Calculated properties

| Compound | Space group | Case | Theory | Remark | Result | experiment |
|---|---|---|---|---|---|---|
| WNb5HfN7 | I4mm, No. 107 | - | MACE-MPA-0 (machine-learned potential) | - | bulk modulus 313 GPa | - |
| α-AuTi | - | -0.8% strain applied along the [001] axis | DFT (r2SCAN) | - | average Poisson strain 0.317 % | - |
| Al6Cu3Co | P3m1, No. 156 | uniaxially strained by -1.5% along [1-100], zero transverse strain | DFT (PBEsol) | - | DOS within ~0.2 eV of E_F 0.191 states/eV per atom; strain energy 2.473 meV atom⁻¹; longitudinal stress in uniaxial tension (+) or compression (−) -3.601 GPa | - |
| NbTiGe2Si2 | F222, No. 22 | - | PET-OMat-S (machine-learned potential) | without LO-TO splitting | highest phonon wavenumber at q = 0 (without LO–TO splitting) 362 cm-1 | - |
| AlPt4Ti5 | P4/mmm, No. 123 | - | r2SCAN+rVV10 | - | ΔE_f -0.81 eV atom⁻¹ | - |
| Be3ZnTe3S | Imm2 | Cm order with 42% unlike pairs | HSE12 | - | electron band mass 0.33 m₀ | - |
| Ti4S2Se5Te | P3m1, No. 156 | - | HSE12s | - | theoretical electronic band gap 0.00 eV | - |
| Na2AuGaF6 | C2/m | -1% biaxial strain in the (100) plane | DFT (PBEsol) | doubtful | hole conductivity effective mass (directional harmonic mean) 4.643 m₀ | - |
| Au2Ca5 | C2/c, No. 15 | - | DFT (PBEsol) | - | ΔE_f -0.54 eV atom⁻¹ | - |
| W3SnSe5Te3 | P3m1, No. 156 | lattice fixed to that of VW3Se5Te3 | TM | - | DOS within ~0.4 eV of E_F 0.510 states/eV per atom | - |
| ScB6As7 | R3, No. 146 | - | DFT (r2SCAN) | - | hole conductivity effective mass (directional harmonic mean) 0.364 m₀; shear modulus (VRH average) 58.72 GPa; Young's modulus (Voigt–Reuss–Hill average) 150.1 GPa; second-order elastic constant C11 183.3 GPa; second-order elastic constant C12 66.39 GPa | - |
| In6GaP7 | R3 | - | r2SCAN+rVV10 | - | ΔE_f -0.37 eV atom⁻¹ | - |
| TiLi2Sr2Se5 | C2/m, No. 12 | - | DFT (r2SCAN) | - | theoretical electronic band gap 0.38 eV | - |
| Ga2ZrFe2 | I4/mmm, No. 139 | - | PET-OMat-S (machine-learned potential) | - | V/N 15.4 Å³ per atom | - |
| Ag2BaSi | P63/mmc, No. 194 | - | LDA (VWN) | - | DOS within ~0.2 eV of E_F 0.432 states/eV per atom | - |
| SnCuHf | P63mc, No. 186 | - | RPA@r2SCAN | - | ΔE_f -0.32 eV atom⁻¹ | - |
| SnMg3Si2O8 | C2/m, No. 12 | biaxially strained by -2% in the (100) plane | GW (G0W0 from HSE06) | - | theoretical minimum direct band gap 4.460 eV | - |
| TaTiS2Se2 | - | sheet | MS2 | - | theoretical electronic band gap 0.00 eV | - |
| C2H6Cd | P21/c, No. 14 | - | rVV10 | - | electron band mass 0.90 m₀ | - |
| CaC4O4 | I41/amd | +0.8% uniaxial strain along [100] | DFT (PBEsol) | doubtful | hole conductivity effective mass (directional harmonic mean) 2.870 m₀ | - |
| AlInPAs | Pmm2, No. 25 | uniaxially strained by +3% along [001], zero transverse strain | GW (G0W0 from LDA) | - | theoretical electronic band gap 1.21 eV | - |
| C7H10N2O2 | P-1, No. 2 | - | r2SCAN+D3(BJ) | doubtful: two programs disagree under rVV10 | V/N 8.2 Å³ per atom | volume 9.08 Å³/atom (diffraction) |
| PtRu3 | Imm2, No. 44 | under +1.5% shear between [100] and [010] | DFT (PBEsol) | - | DOS within ~0.2 eV of E_F 1.060 states/eV per atom; mean Fermi velocity ⟨v_F⟩ 3.925 10⁵ m/s; strain energy 1.162 meV atom⁻¹; shear stress 1.822 GPa | - |
| Sb2STe2 | P2/m, No. 10 | -1% strain applied along the [010] axis | r2SCAN+rVV10 | - | threshold energy for strong absorption (10 per micrometer) 0.932 eV; reflectivity R(λ = 589 nm) 61.59 %; refractive index n (λ = 589 nm) 5.090; extinction coefficient κ (λ = 589 nm) 3.991; refractive index n (λ = 193 nm) 1.013; extinction coefficient κ (λ = 193 nm) 1.581 | - |
| Co5Ir2Ni3 | P3m1, No. 156 | - | PET-OMat-S (machine-learned potential) | - | shear modulus (VRH average) 99.72 GPa; Young's modulus (Voigt–Reuss–Hill average) 258.2 GPa; second-order elastic constant C11 372.8 GPa; second-order elastic constant C12 152.6 GPa; second-order elastic constant C13 119.4 GPa; second-order elastic constant C33 360.6 GPa | - |
| CoZr2As2 | P63/mmc, No. 194 | - | PET-OMat-S (machine-learned potential) | - | bulk modulus 127 GPa | - |
| PdPbBN | P4/nmm, No. 129 | - | DFT (r2SCAN) | - | theoretical density 9.366 g cm⁻³; average distance from each atom to its closest neighbor 1.939 Å; lattice parameter a 3.896 Å; lattice parameter c 7.907 Å; avg. NN distance at the Pb site (5 neighbors) 2.758 Å | - |
| PbCu2Se2Te | Imm2, No. 44 | - | PET-MAD-S 1.6 (machine-learned potential) | - | ΔE_f -0.22 eV atom⁻¹ | - |
| wolframite-type nickel tungstate | - | - | sX-LDA | - | largest atomic spin magnetic moment 1.820 μB | ordered moment 2.25 μB (for Ni, by neutron diffraction, on a single crystal) |
| IrRbS2 | P-3m1, No. 164 | - | HISS | - | theoretical electronic band gap 2.99 eV | - |
| PtTa | Pm-3m, No. 221 | - | DFT (PBEsol) | - | V/N 16.6 Å³ per atom | - |
| Al4Fe2Mn | R-3m, No. 166 | - | DFT (LDA) | not the ground state | DOS within ~0.2 eV of E_F 0.587 states/eV per atom; near-E_F spin polarization -17.05 %; largest atomic spin magnetic moment 2.654 μB | - |